DFT results

Calculations on Sc₂PSbO₈ (Cmmm, #65) with PBEsol yield a mean atomic volume of 10.7 Å³ per atom. With r2SCAN, we obtain for PrAg₇O₁₂ (Im-3, #204) (+2.25% uniaxial strain along [110]) a mean atomic volume of 12.2 Å³ per atom. Calculations on NbTaCu2Al4 (C2) with BEEF-vdW yield a mean atomic volume of 15.4 Å³ per atom. With SevenNet-0+D3(BJ) (machine-learned potential), we obtain for Cs2La2TeSe3 (P3m1) (+2% biaxial strain in the (11-20) plane) a mean atomic volume of 37.9 Å³ per atom. Calculations on Sr5Pd (P4/mmm) with HSE06 yield a mean atomic volume of 45.2 Å³ per atom. With rMS-RPBEl, we obtain for Cu₂Pt (P-3m1, #164) a mean atomic volume of 12.9 Å³ per atom. With HSE06, we obtain for In₂GaAlN₄ (Amm2, #38) (-1% uniaxial strain along [100]) a mean atomic volume of 13.0 Å³ per atom. With r²SCAN+D3(BJ), we obtain for BiIn₂GaTe₆ (Cm, #8) a mean atomic volume of 33.0 Å³ per atom. With r²SCAN-L, we obtain for LiZrCoSi (F-43m, #216) a mean atomic volume of 13.2 Å³ per atom. With LDA, we obtain for C₁₂H₁₂Cl₁₂ (P-1, #2) a mean atomic volume of 12.7 Å³ per atom. With PBEsol, we obtain for hexagonal GaP a mean atomic volume of 20.1 Å³ per atom. As measured, GaP (F-43m) has a volume of 20.24 Å³/atom (diffraction). With PET-OMat-S (machine-learned potential), we obtain for Fe₃In (Pm-3n, #223) a mean atomic volume of 14.0 Å³ per atom. Calculations on CsRb₂CdF₅ (Immm, #71) (-1.5% biaxial strain in the (100) plane) with PBEsol yield a mean atomic volume of 20.2 Å³ per atom. With EAM (force field), we obtain for NiAgCu2 (P2/m) (-1% biaxial strain in the (100) plane) a mean atomic volume of 13.2 Å³ per atom. Calculations on Au₃Ge (Pmmn, #59) with PET-MAD-S 1.6 (machine-learned potential) (remark: doubtful: it relaxed to a cell whose proportions differ from the given one's by over 8%) yield a mean atomic volume of 17.6 Å³ per atom. Calculations on CFN (P4/nmm, #129) with LDA yield a mean atomic volume of 14.9 Å³ per atom.